Computed values

When PdCuAgCo in P3m1 (+0.8% biaxial strain in the (0001) plane) is calculated with GGA-PBEsol, the atomic volume is 14.9 Å^3/atom.

We ran PBE+SOC on MoSnTi2S8 in C2/m (+3.6% shear strain between [010] and [100]) and found that its D(E) averaged from about 0.4 eV below to about 0.4 eV above EF is 0.406 states/eV per atom.

When NbHfPb2O6 in P4/mmm (-1% uniaxial strain along [100]) is calculated with GGA-PBE, the theoretical electronic band gap is 0.00 eV.

When Co6TaW in P-6m2 is calculated with WC, the total magnetic moment per atom is 0.00 μ_B/atom.

We ran r²SCAN on ThCN in C2/m (-2% biaxial strain in the (100) plane) and found that its unit-cell parameter a is 7.126 Å, its cell parameter along the b axis is 3.892 Å, its c-axis length is 7.221 Å, its mass per unit volume is 8.603 g/cc, its average nearest-neighbour interatomic distance is 1.989 Å and its distance from carbon to the closest atom in its first coordination shell is 1.251 Å.

When PtVHfSe6 in P3m1 is calculated with GGA-PBE, the D(E) averaged from about 0.2 eV below to about 0.2 eV above EF is 0.326 states/eV per atom, the spin polarization near the Fermi level is 65.10 % and the largest atomic spin magnetic moment is 1.837 Bohr magnetons.

We ran GGA-PBEsol on ordered Sn0.5Ge0.25Si0.25 in P-4m2 (-1% biaxial strain in the (001) plane) (remark: without LO-TO splitting) and found that its highest Γ-point phonon frequency is 331 cm⁻¹.

When HgPbTe2 in P3m1 is calculated with vdW-DF-cx, the atomic volume is 40.2 Å^3/atom.

We ran PET-OMat-S (machine-learned potential) on B20-type RhGe and found that its ΔEf is -0.50 eV atom⁻¹. Experiment gives RhGe (Pnma) a formation enthalpy of -110 kJ/mol (by direct synthesis calorimetry).

When RuSi2 in Fm-3m (on the lattice of CoSi2) is calculated with LDA, the D(E) averaged from about 0.2 eV below to about 0.2 eV above EF is 0.568 states/eV per atom, the average band velocity magnitude at EF is 6.722 10⁵ m/s, the elastic stiffness c11 is 355.9 GPa, the elastic stiffness c12 is 387.6 GPa and the elastic stiffness c44 is -38.54 GPa.

We ran GGA-PBEsol on orthorhombic SrF2 and found that its theoretical electronic band gap is 7.15 eV.

We ran GLLB-SC on GaAl2N3 in P3m1 (-0.75% biaxial strain in the (10-10) plane) and found that its theoretical electronic band gap is 4.88 eV. Measurements on GaAl2N3 (alloy, P63mc) find a band gap of 4.87 eV (film, optical transmittance and reflectance).